First-principles data

Formula & Symmetry & System & measured & Method & Remark & Result \\
\hline
GdGaO₃ (gadolinium orthogallate) & C2/m, monoclinic & - & - & DFT (PBEsol) & - & net magnetic moment μ 1.40 μB per atom \\
Ag₂Pd₇(112̄0) surface & P3̄1m, trigonal & slab thickness = 9.6 Å & - & DFT (r2SCAN) & - & nearest-neighbor distance averaged over all atoms 2.713 Å; film thickness measured between the outermost atomic centers 8.468 Å; closest atom–atom distance 2.679 Å \\
ScPtNiSn & F-43m & neutral Sn-on-Pt antisite, 32-atom cell & - & DFT (PBEsol) & - & D(E) averaged from about 0.4 eV below to about 0.4 eV above EF 0.511 states/eV per atom \\
Sr4Cu2Al3 & C2/m & (010) surface, 8.0 Å film & - & DFT (r2SCAN) & - & electron work function 2.46 eV \\
H₄MnPO₅F & P1̄, triclinic & neutral oxygen vacancy defect (VO) (site 2 of 5), 24 atoms per supercell & - & HLE17 & - & net spin magnetic moment per cell 10 μB; maximum spin magnetic moment on a single atom 4.671 μB \\
Sn₆Ir₄Zr(001) surface & I4̄2m, tetragonal & slab thickness = 9.6 Å & - & SOGGA & doubtful: it includes the strain energy of another functional's geometry & γ_surf 1.24 J m⁻² \\
Cs4RhO4 & I4/m & (100) surface, 12.9 Å film & - & DFT (r2SCAN) & not the ground state & γ_surf 0.37 J m⁻² \\
Ag2SiTe3 & P21/c & - & - & EV93 & - & CBM effective mass 0.56 m_e \\
Cr₂NiS₄ & C2/m, monoclinic & - & ordered moment 1.57 μB (for Cr, 1.8 K, powder neutron diffraction) & DFT (PBEsol) & - & D(E) averaged from about 0.2 eV below to about 0.2 eV above EF 0.510 states/eV per atom; spin polarization near the Fermi level 45.13 %; maximum spin magnetic moment on a single atom 2.239 μB \\
Al₃V₂ & P4/m, tetragonal & - & - & DFT (PBEsol) & - & elastic stiffness constant C33 190.9 GPa; elastic stiffness constant C44 119.5 GPa; νH 0.263; polycrystalline longitudinal elastic wave velocity vl 7.585 km/s; transverse wave speed cT in a polycrystalline solid 4.300 km/s; Debye temperature from elastic wave velocities 588.8 K \\
Ti₂Ga₂O₇ & P2₁/c, monoclinic & neutral titanium vacancy defect (VTi), 44-atom cell, chemical potentials of the pure elements & - & hybrid DFT (HSE06) & doubtful: it includes the strain energy of another functional's geometry & formation enthalpy 13.61 eV \\
wolframite-type indium orthoniobate & - & arsenic-on-niobium substitution (AsNb), 1 in every 4 substituted & - & AM05 & doubtful: it includes the strain energy of another functional's geometry & energy of substitution 5.44 eV \\